Within DFT (r2SCAN), GaCr₃N in P-4m2, tetragonal is found to have a frequency of the lowest-lying optic mode at the zone centre of 138 cm^-1 and a highest Γ-point phonon frequency without LO–TO splitting of 615 cm^-1.
ZrSe₅ in Cmcm, orthorhombic (spin polarization neglected) was studied in DFT (r2SCAN), where its mean atomic volume equals 27.7 Å³ per atom.
Within DFT (r2SCAN), MgHfO3 in R3c is found to have a formation energy per atom of -3.44 eV per atom.
stibnite (Sb₂S₃) was studied in G0W0@r2SCAN (with r2SCAN's spin-orbit coupling added), where its calculated direct bandgap E_g,dir (G0W0 with SOC) equals 1.93 eV and its calculated energy of the minimum direct gap above E_g in G₀W₀ with SO coupling equals 0.07 eV.
Within G0W0@r2SCAN (with r2SCAN's spin-orbit coupling added), Cd₂Si₂SbP₃ in C2, monoclinic is found to have a calculated direct bandgap E_g,dir (G0W0 with SOC) of 1.53 eV and a calculated energy of the minimum direct gap above E_g in G₀W₀ with SO coupling of 0.00 eV.
NaBeAsO4 in I-4 was studied in hybrid DFT (HSE06), where its calculated direct band gap equals 6.82 eV.
Within DFT (r2SCAN), ThCeN₂ in R-3m, rhombohedral (remark: the magnetic order is undecided) is found to have a max. atomic moment of 0.71 Bohr magnetons, a magnetization of 0.00 T, an abs((N_↑ − N_↓)/(N_↑ + N_↓)) at E_F of 0.00 % and an energy of the lowest non-ferromagnetic order relative to the ferromagnetic state of -4 meV per magnetic atom.
Within DFT (r2SCAN), ZnMg₂N₂ in I4/mmm, tetragonal is found to have a crystal density of 3.97 g cm⁻³, a decomposition energy ΔE_d (compound minus competing phases) of 62 meV per atom and a cohesive energy (E_coh) of 3.50 eV per atom.
Within DFT (r2SCAN), C15 Al₂Ca is found to have a total magnetic moment per atom of 0.00 μB per atom.
V₂FeS₄ in C2/m, monoclinic was studied in DFT (r2SCAN), where its crystal density equals 4.08 g cm⁻³, its decomposition energy ΔE_d (compound minus competing phases) equals 26 meV per atom, its cohesive energy (E_coh) equals 4.72 eV per atom and its electronic DOS g(E_F) equals 0.12 per eV per atom.
Al₄CdAs₄S in R3m, rhombohedral was studied in DFT (r2SCAN), where its total magnetic moment per atom equals 0.00 μB per atom.
CaB2C2 in I4/mcm was studied in derived from r2SCAN and from AFQMC on cohesion (with the RPA's size correction), where its cohesive energy per unit volume (AFQMC) equals 0.583 eV/Å³.
C15b Laves phase Ni₄MgCa was studied in DFT (r2SCAN), where its rigidity modulus equals 56 GPa and its Young's modulus (Y) equals 145 GPa.
Ge₃TeSe₂ in P3m1, trigonal was studied in hybrid DFT (HSE06), where its calculated direct band gap equals 0.82 eV.
Within r2SCANh, NiAg₃F₆ in P2₁/c, monoclinic is found to have a mean atomic volume of 13.3 Å³ per atom.
CrSi in P213 was studied in DFT-PBEsol, where its rigidity modulus equals 135 GPa and its Young's modulus (Y) equals 336 GPa. In the lab, it shows a Young's modulus of 269.78 GPa.
Within r2SCAN+rVV10, ordered Ba₀.₂Sr₀.₈O in C2/m, monoclinic is found to have a formation energy per atom of -2.98 eV per atom.
Within DFT (r2SCAN), V₄Ni₂O₉(101) surface in Cc, monoclinic is found to have a γ_surf of 1.26 J/m^2.
Al₂BeS₄ in I-42m, tetragonal was studied in hybrid DFT (HSE06), where its calculated direct band gap equals 4.00 eV.
Within DFT (r2SCAN), V₃C(041) surface in Cmcm, orthorhombic is found to have a γ_surf of 2.92 J/m^2.
ZrSeS in P3m1, trigonal (carriers: electrons) was studied in HSE06 with spin-orbit coupling where it matters, over all directions, where its electron band mass equals 0.67 m₀.
delafossite GaCuO₂ was studied in r2SCAN+rVV10, where its total magnetic moment per atom equals 0.00 μB per atom.
anti-ReO3-type Na₃N was studied in DFT (r2SCAN), where its mean atomic volume equals 26.1 Å³ per atom. Experimentally, it has a volume of 26.37 Å³/atom (293 K, diffraction).
Within DFT (r2SCAN), LaScGe in I4/mmm (no spin) is found to have a rigidity modulus of 27.7 GPa and a Young's modulus (Y) of 72.4 GPa.